crystal; space group; case; functional; remark; highest zone-center phonon [cm-1]; measured
Nb3CN2; Ima2; -; SevenNet-0 (machine-learned potential); without LO-TO splitting; 651; -
LaAuS2; R-3m; -; DFT (PBEsol); without LO-TO splitting; 389; -
GaPSe4; P-42c; at 0.5 GPa; PET-OMat-S+D3(BJ) (machine-learned potential); without LO-TO splitting; 424; -
RbTlS; R3m; -; DFT (PBEsol); without LO-TO splitting; 206; -
Al3BN2Sb2; Cm; -; r2SCAN meta-GGA; without LO-TO splitting; 783; -
coloradoite (mercury(II) telluride); -; -3% biaxial strain in the (001) plane; r2SCAN meta-GGA; without LO-TO splitting; 111; HgTe (zinc blende, F-43m): highest zone-centre phonon 116 cm⁻¹ (film, 1.5 K, resonant Raman scattering)
TiNbTa4; F-43m; -; HSE06 hybrid DFT; without LO-TO splitting; 262; -
Zr2VMoGa2; P-4m2; -; HSE06 hybrid DFT; without LO-TO splitting; 272; -
stannite CZGeSe; I-42m; -3.6% uniaxial strain along [100]; PET-MAD-S 1.6 (machine-learned potential); without LO-TO splitting; 252; -
Sc2HfO5; Cmcm; -; DFT (PBEsol); without LO-TO splitting; 736; -
Cs2PdTe2; Immm; -; DFT (PBEsol); without LO-TO splitting; 200; -
GaCl2I; P-1; at 2 GPa; DFT-LDA; without LO-TO splitting; 421; -